Simulation summary

- monoclinic Si2COS(010) [Cc], 9.3 Å slab: PBEsol EA 4.2 eV
- orthorhombic RuRhCoAl3 [Amm2], neutral Rh vacancy defect (Vac_Rh), pure-element reservoirs, 24-atom supercell: LAK (remark: doubtful: it includes the strain energy of another functional's geometry) energy of formation 2.7 eV
- zinc-blende cadmium(II) oxide(110), 7.2 Å slab: PBE+SOC computed bandgap energy 0.7 eV [expt.: bulk CdO (Fm-3m): optical gap 2.3 eV]
- ZrTi2N3 [I4/mmm], (110) surface, 8.8 Å film: LDA electron work function 3.0 eV
- CdPSe3 [R-3]: rVV10 volume 25 Å³/atom
- cubic BaCd [Pm-3m]: PBE lattice parameter a 4.260 Å, volumetric mass density 5.365 g/cc, ⟨dNN⟩ 3.689 Å, Ba–neighbour distance averaged over the 8 closest atoms 3.689 Å [expt.: a = 4.215 Å (bcc)]
- tetragonal zircon BVO(110), 5.2 Å slab: PBEsol EA 4.5 eV
- TlInS2-II [R-3m], neutral In vacancy, 28-atom cell, from the pure elements: PET-OMAD-S (machine-learned potential) energy of formation 4.2 eV
- rhombohedral RuCuAl4 [R-3m], Al-site Cd (Cd_Al) (4-fold site), sublattice concentration 1/16: PBEsol lattice parameter a 4.091 Å, cell parameter along the c axis 20.44 Å, average bond length at the dopant site (4 nearest neighbors) 2.607 Å, ΔV/V (per-atom volumes) 1.379 %
- trigonal HgCd2S2Se(11-20) [P3m1], 6.3 Å slab: PBEsol ionization potential 5.6 eV
- trigonal SnGe4C [P3m1], Sn-site In (In_Sn), sublattice concentration 1/4: r2SCAN ΔE_sub -0.2 eV
- triclinic Ta6NbSbN8O8 [P1]: r2SCAN formation enthalpy -1.9 eV/atom
- orthorhombic HfNb3N4(100) [Imm2], 4.5 Å slab: r2SCAN electronic DOS in a window of about ±0.2 eV centered on the Fermi energy 0.617 states/eV per atom
- MgCdSTe [R3m], (11-20) surface, 8.6 Å film: RPBE+D3 computed bandgap energy 2.0 eV
- MgZnO2 [R-3m], (10-10) surface, 5.2 Å film: rSCAN (remark: doubtful: it includes the strain energy of another functional's geometry) surface energy γ 1.9 J/m²
- GeSi2N4 [Imma], S substituting for N (next to 1 Ge and 3 Si), 1 in 16: PBE+D3 (remark: doubtful: it includes the strain energy of another functional's geometry) ΔE_sub 3.4 eV
- tetragonal bismuth oxytelluride [I4/mmm], neutral Te antisite on the Bi site (Te_Bi), pure-element reservoirs, 25-atom supercell: PET-OMat-S (machine-learned potential) energy of formation 1.7 eV
- WSTe [P3m1], neutral Te vacancy (site 3 of 4), 36-atom cell, from the pure elements: PBE+D3(BJ) energy of formation 2.2 eV
- antiperovskite Ca3PbO [Pm-3m], N substituting for O, 1 in 7: SevenNet-l3i5+D3(BJ) (machine-learned potential) ΔE_sub 3.5 eV
- rhombohedral titanium tribromide [R-3]: LDA volume 25 Å³/atom [expt.: volume 28.21 Å³/atom (diffraction)]
- triclinic Pd2Pt2Al3Ge [P1]: r2SCAN computed bandgap energy 0.0 eV
- rhombohedral cesium hexafluorobismuthate(11-20) [R-3], 4.0 Å slab: HSE06@PBE EA 5.6 eV
- InGa2PAs2 [Imm2], (100) surface, 8.1 Å film: PBEsol EA 4.0 eV
- MgLa6In [Cm], (010) surface, 5.6 Å film: PBE electronic DOS in a window of about ±0.2 eV centered on the Fermi energy 1.758 states/eV per atom
- rhombohedral PbSb2Te4 [R-3m], 2D form, thickness 1 layer: r2SCAN EA 4.2 eV
- monoclinic WMoSSe3 [Cm], 2D form, 2 layers thick: r2SCAN+rVV10 (remark: doubtful) effective mass of electrons 0.57 mₑ
- monoclinic InGa3Se4 [Cm], 2D form, thickness 1 layer: PBE+D3 (remark: doubtful) ionization potential 5.9 eV
- cubic ReSTe [F-43m]: HSE06 computed bandgap energy 0.5 eV
- orthorhombic WSnTe4(110) [Imma], 11.1 Å slab: r2SCAN ⟨dNN⟩ 2.708 Å, film thickness measured between the outermost atomic centers 9.906 Å, minimum interatomic distance 2.548 Å
- PtCu4 [R-3m], (10-11) surface, 6.8 Å film: r2SCAN (remark: doubtful: the k-mesh, or the interpolation on it, may be too coarse) electronic DOS in a window of about ±0.2 eV centered on the Fermi energy 0.380 states/eV per atom
- trigonal zinc silicon nitride [P3m1]: GLLB-SC harmonic mean of the directional hole effective masses 0.730 mₑ
- trigonal W2SSe3 [P3m1], neutral W vacancy defect (Vac_W) (next to 6 Se), calculated in a cell of 24 atoms: r2SCAN (remark: doubtful: the moment doesn't fit the electron count, so bands are partly filled on this k-mesh) net spin magnetic moment per cell 0.753 μ_B, highest spin magnetic moment among all atomic sites 0.168 μ_B